DFT results

With HSE06 hybrid DFT, we obtain for the cesium rubidium iridium oxide CsRb2IrO4 [I-4m2, no. 119] a magnetization M of 0.25 Bohr magnetons per atom.

With DFT (PBEsol), we obtain for the Cr-Ni-Pd compound CrNiPd6 [P4/mmm, no. 123] (remark: not the ground state; doubtful) a magnetization M of 0.19 Bohr magnetons per atom.

Calculations on the chromium cobalt palladium nitride CrCo2PdN [P4/mmm, no. 123] with M06-SX yield a magnetization M of 1.36 Bohr magnetons per atom.

Calculations on the manganese germanide MnGe [P6/mmm, no. 191] (ferromagnetically ordered) with DFT (PBEsol) yield a magnetization M of 0.90 Bohr magnetons per atom. Measurements on MnGe (cubic B20 (FeSi type), P213) find a saturation moment per atom of 1 μB (ceramic, high-field magnetisation).

With DFT (PBEsol), we obtain for D03 AlFe3 (-2.4% [111] uniaxial strain) a magnetization M of 1.42 Bohr magnetons per atom. When unstrained AlFe3 (Fm-3m) is measured, the saturation moment per atom is 1.3 μB.

With r2SCAN meta-GGA, we obtain for the barium praseodymium aluminum oxide BaPrAlO4 [Fmm2, no. 42] (remark: doubtful: the cell isn't fully relaxed) a magnetization M of 0.29 Bohr magnetons per atom.

Calculations on FeCo2Ni2Pt [Amm2] (Amm2 order with 57% unlike pairs) with DFT (PBEsol) yield a magnetization M of 1.26 Bohr magnetons per atom.

Calculations on Ti3VCrN5 [R3m] (+2% biaxial strain in the (0001) plane, other dimensions held) with MGGAC yield a magnetization M of 0.35 Bohr magnetons per atom.

With DFT (PBEsol), we obtain for the iron silicide Fe5Si7 [I4mm, no. 107] (biaxially strained by -2% in the (001) plane) a magnetization M of 0.17 Bohr magnetons per atom.

Calculations on the Fe-Al-Pb compound FeAlPb [I4mm, no. 107] with WC yield a magnetization M of 0.51 Bohr magnetons per atom.

With DFT (PBEsol), we obtain for TiCo2Al2 [R3m] (-1% uniaxial strain along [0001]) a magnetization M of 0.21 Bohr magnetons per atom.

Calculations on SrEuAg2Cu2Ge4 [C222] with DFT (PBEsol) yield a magnetization M of 0.67 Bohr magnetons per atom.

Calculations on Sr2IrInO6 [C2/m] (-0.75% biaxial strain in the (001) plane) with HSE06 hybrid DFT yield a magnetization M of 0.20 Bohr magnetons per atom.

Calculations on VHfS2Se2 [P-3m1, no. 164] with rVV10+SOC yield a magnetization M of 0.17 Bohr magnetons per atom.

With r2SCAN meta-GGA, we obtain for the magnesium mercury manganese telluride Mg2HgMnTe4 [P3m1, no. 156] (remark: not the ground state) a magnetization M of 0.62 Bohr magnetons per atom.

Calculations on the Nb-Mn-Fe compound Nb3MnFe2 [P4/mmm, no. 123] with PBEsol+SOC yield a magnetization M of 0.32 Bohr magnetons per atom.

Calculations on the rhodium cobalt nitride RhCo3N [Pm-3m, no. 221] with SCAN+rVV10 yield a magnetization M of 1.30 Bohr magnetons per atom.

With LDA+U+SOC, we obtain for a sheet of plutonium chloride PuCl3 a magnetization M of 1.16 Bohr magnetons per atom.

With r2SCAN meta-GGA, we obtain for the Mn-Al-Pb compound MnAl2Pb [P63/mmc, no. 194] (remark: doubtful) a magnetization M of 0.83 Bohr magnetons per atom.

Calculations on MnCd2PN4 [Fmm2, no. 42] with DFT (PBEsol) yield a magnetization M of 0.00 Bohr magnetons per atom.

Calculations on Co3Ni5 [P4/mmm] (on the lattice of Co3Cu5) with PBEsol+SOC yield a magnetization M of 1.05 Bohr magnetons per atom.

With DFT (PBEsol), we obtain for the Ru-Co compound RuCo5 [P-62m, no. 189] a magnetization M of 0.98 Bohr magnetons per atom.

With DFT-LDA, we obtain for L21 AlCo2Nb (pressurized to 8 GPa) a magnetization M of 0.40 Bohr magnetons per atom. Experimentally, AlCo2Nb (Fm-3m) at ambient pressure has a saturation moment per atom of 0.3375 μB.

With DFT (PBEsol), we obtain for the magnesium nickel oxide Mg4NiO5 [C2/m, no. 12] (120° spin spiral) a magnetization M of 0.00 Bohr magnetons per atom.

With TM, we obtain for the Ti-Fe-Rh compound Ti5Fe4Rh [P4/mmm, no. 123] a magnetization M of 0.05 Bohr magnetons per atom.

With mBEEF, we obtain for Mn2FeGa [F-43m] a magnetization M of 1.73 Bohr magnetons per atom. Experiment gives Mn2FeGa (tetragonal Heusler (D0_22-type), I4/mmm) a saturation moment per atom of 0.1775 μB (5 K, magnetometry).

With PBEsol+SOC, we obtain for the Zr-Ta-Mn compound Zr2TaMn3 [P4/mmm, no. 123] a magnetization M of 0.00 Bohr magnetons per atom.

With r2SCAN+SOC, we obtain for the Co-Sn compound CoSn [Pm-3m, no. 221] (at the lattice parameters of CoAl) (remark: doubtful) a magnetization M of 0.15 Bohr magnetons per atom.

With EV93, we obtain for the vanadium niobium oxide VNbO4 [Cmm2, no. 35] (parallel spin alignment) a magnetization M of 0.33 Bohr magnetons per atom.

Calculations on the tantalum manganese germanide Ta2Mn3Ge [R-3m, no. 166] (parallel spin alignment) with PBEsol+SOC yield a magnetization M of 0.48 Bohr magnetons per atom.

With HSE06 hybrid DFT, we obtain for TaFeLaBaO6 [I-4, no. 82] a magnetization M of 0.40 Bohr magnetons per atom.

With PBEsol+SOC, we obtain for the Co-Pt compound Co3Pt2 [P-3m1, no. 164] a magnetization M of 1.08 Bohr magnetons per atom.